Calculated properties

Calculations on Cd6S2Se3Te (space group Cm) (-1.6% (001) biaxial strain) with HSE06 yield a first-shell Se bond distance (max.) of 2.683 Å and an out-of-plane strain ε⊥ for the (001) orientation of 1.841 %.
Calculations on PtAg3 (space group Pm-3m) with EAM (force field) yield a bulk modulus K of 141 GPa.
Calculations on MgZn4S3Se2 (space group I-4m2) with r2SCAN yield a ΔEf of -1.03 eV per atom.
With LDA, we obtain for La2S2HF (space group P-6m2) a calculated electronic band gap of 1.79 eV.
Calculations on Cs2CdPb (space group Cmcm) with PET-MAD-S 1.6 (machine-learned potential) yield an atomic volume of 49.0 Å³/atom.
Calculations on SiSe2 (space group C2221) with HISS yield a calculated lowest direct band-gap energy E_dir of 3.314 eV and a directional harmonic mean hole mass ⟨1/mh*⟩⁻¹ of 2.599 m_e.
Calculations on Cs2K4I5Br (space group Amm2) ([001]–[010] shear strain: +5.4%) with HISS+SOC yield a calculated electronic band gap of 4.82 eV.
Calculations on RuCo4Al5 (space group P4/mmm) with PBEsol yield a ΔEf of -0.62 eV per atom.
With BEEF-vdW, we obtain for K4Ca4AsP3 (space group Pmm2) (remark: doubtful: it includes the strain energy of another functional's geometry) a relative energy vs. I4mm ordering of 0.123 meV atom⁻¹.
Calculations on copper vanadium selenide (Cu3VSe4) (space group Imm2) with r2SCAN yield an atomic volume of 20.9 Å³/atom.
With MACE-MPA-0 (machine-learned potential), we obtain for Ba2IrZnO6 (space group Fm-3m) an atomic volume of 13.9 Å³/atom.
With vdW-DF3-opt1, we obtain for HfW4Si3C8 (space group P3m1) a calculated electronic band gap of 0.00 eV.
With MACE-MPA-0 (machine-learned potential), we obtain for SrLa2PbO6 (space group R-3) (remark: without LO-TO splitting) a top zone-centre optical mode of 546 cm^-1.
With HSE06, we obtain for BaSc2FeO6 (space group R-3) a largest local spin magnetic moment μ_spin of 2.040 μ_B.
With r2SCAN, we obtain for Co4Ga3Sn (space group P4/mmm) an atomic volume of 12.4 Å³/atom.
With PET-OMat-S+D3(BJ) (machine-learned potential), we obtain for LiCaH3 (space group Pm-3m) a GH of 61.04 GPa, a VRH Young's modulus of 131.6 GPa, an elastic stiffness constant C11 of 139.3 GPa, an elastic stiffness constant C12 of 8.19 GPa, an elastic stiffness constant C44 of 58.21 GPa and a ν (Hill average) of 0.077.
With SOGGA11, we obtain for Co3Pt5 (space group Cmmm) (spins ferromagnetic) an atomic volume of 14.0 Å³/atom.
Calculations on potassium niobium oxide (KNbO3) (space group Amm2) (pressure: 10 GPa) with PBEsol yield an electron effective mass m* of 0.40 m_e.
With r2SCAN, we obtain for NbIr (space group P4/mmm) (+2% axial strain in the [001] direction) an atomic volume of 16.0 Å³/atom. Measurements on unstrained NbIr (P4/mmm) find a volume of 15.66 Å³/atom (diffraction).
Calculations on Ti2Fe3Al (space group P4/mmm) (+1% uniaxial strain along [001]) with rMS-RPBEl yield an average DOS within approximately ±0.2 eV of the Fermi level of 0.707 states/eV per atom, an E(ε) − E(0) of 0.858 meV atom⁻¹ and a uniaxial tensile stress (negative in compression) of 2.912 GPa.
Calculations on PdSiSe3 (space group C2/m) (-2% uniaxial strain along [100]) with GW (G0W0@r2SCAN) yield a calculated lowest direct band-gap energy E_dir of 2.239 eV.
Calculations on CdGePBi (space group I2_12_12_1) with PET-OMat-S (machine-learned potential) yield an atomic volume of 29.1 Å³/atom.
With HSE06, we obtain for La4Tl2O (space group I4/mmm) a bulk modulus K of 59 GPa.
With MGGAC, we obtain for CTe2 (space group Pa-3) a directional harmonic mean hole mass ⟨1/mh*⟩⁻¹ of 0.697 m_e.